r2SCANh gives Nb₂O₂₄P₆SiSn (#146) a calculated E_gap of 4.7 eV.
r2SCAN0 predicts that Hf7Sn8RuF48 (I4/mmm) has a calculated E_gap of 3.8 eV.
HSE06+D3 predicts that Pd3P2S8 (P-3m1) has a calculated E_gap of 2.6 eV. Experimentally, it has a band gap of 2.2 eV.
G0W0 with spin-orbit coupling predicts that O₆Sc₂Sr₃ (#139) has a calculated E_gap of 4.7 eV.